{"compound": "Sc3Pd2Rb3Se10", "space_group": "Cm", "system": "non-spin-polarized", "method": "r²SCAN+rVV10", "formation energy from the elements [eV per atom]": -1.31}
{"compound": "Y2MgGeO6", "space_group": "P21/c", "method": "PBE", "magnetic moment per atom [μB/atom]": 0.00}
{"compound": "manganese(III) arsenate", "space_group": "P2_1/c", "method": "r²SCAN+U", "formation energy from the elements [eV per atom]": -1.65}
{"compound": "TaTlO4", "space_group": "I4_1/a", "method": "HSE06+D3", "theoretical smallest direct gap [eV]": 3.28, "mass density [g cm⁻³]": 10.54, "E_hull (compound itself excluded from the hull) [meV/atom]": 96}
{"compound": "BaMgO4H4", "space_group": "P4/nmm", "method": "HSE06", "theoretical bandgap [eV]": 4.27}
{"compound": "Cu3MoCl6", "space_group": "P31m", "method": "r²SCAN+rVV10", "cell volume per atom [Å^3/atom]": 21.4}
{"compound": "UMgRa2O6", "space_group": "P6_3mc", "method": "r2SCAN", "mass density [g cm⁻³]": 8.34, "E_hull (compound itself excluded from the hull) [meV/atom]": 44, "cohesion energy [eV per atom]": 5.91}
{"compound": "LiPbLuF6", "space_group": "P-6", "method": "PBE0", "cell volume per atom [Å^3/atom]": 12.9}
{"compound": "WCa2SrO6", "space_group": "P-1", "method": "HSE06", "theoretical smallest direct gap [eV]": 4.78, "theoretical E_g^SOC [eV]": 4.72}
{"compound": "EuSrNI", "space_group": "C2/m", "method": "r²SCAN+U, with Eu²⁺ and U = 5 eV", "position of the lowest unoccupied 4f level (r2SCAN+U) [eV]": 10.8, "position of the highest occupied 4f level (r2SCAN+U) [eV]": 0.4}
{"compound": "AlNaK3H6", "space_group": "P-3m1", "method": "r2SCAN", "magnetic moment per atom [μB/atom]": 0.00}
{"compound": "alpha-sodium aluminate", "system": "metal: Na", "method": "r2SCAN", "reduction potential vs. Na [V]": 0.00, "theoretical Na capacity of the first reduction plateau [mAh/g]": 0, "oxidation potential vs. Na metal [V]": 2.99, "Na capacity of the first oxidation step [mAh/g]": 327}
{"compound": "HgHf5F2", "space_group": "P3m1", "method": "r²SCAN+rVV10", "cell volume per atom [Å^3/atom]": 18.7}
{"compound": "PtNiMg2", "space_group": "I4/mmm", "method": "r2SCAN", "cell volume per atom [Å^3/atom]": 14.6}
{"compound": "LuNbO4", "space_group": "Cmcm", "method": "PBE", "cell volume per atom [Å^3/atom]": 16.1}
{"compound": "CdBa2Sb2", "space_group": "Cmc2_1", "method": "HSE06", "cell volume per atom [Å^3/atom]": 38.4}
{"compound": "AlGe2I7", "space_group": "P31m", "method": "r²SCAN+D4", "mass density [g cm⁻³]": 3.61, "E_hull (compound itself excluded from the hull) [meV/atom]": 43}
{"compound": "delafossite CuBO2", "method": "r2SCAN", "formation energy from the elements [eV per atom]": -1.12}
{"compound": "MnBe2O3", "space_group": "Cmc2_1", "method": "r²SCAN+U", "formation energy from the elements [eV per atom]": -2.65}
{"compound": "Cs2Ce(PO4)2", "space_group": "P-3", "method": "r2SCAN", "formation energy from the elements [eV per atom]": -2.78}
{"compound": "LiNaP2O6", "space_group": "C222", "method": "HSE06", "theoretical smallest direct gap [eV]": 7.14, "mass density [g cm⁻³]": 2.28}
{"compound": "NaMnGe2O6", "space_group": "C2/c", "method": "r2SCAN", "maximum on-site magnetic moment [Bohr magnetons]": 3.28, "magnetization [T]": 0.40, "ferromagnetic stabilization energy relative to the lowest competing magnetic order [meV per magnetic atom]": 2, "measured": "ordered moment = 1.92 μB (for Mn, 3 K, neutron powder diffraction)"}
{"compound": "Ni3Fe9O16", "space_group": "P2", "method": "r²SCAN+U", "magnetic moment per atom [μB/atom]": 0.00}
{"compound": "AlRhTi", "space_group": "Pnma", "system": "non-spin-polarized", "method": "r2SCAN", "cell volume per atom [Å^3/atom]": 14.6}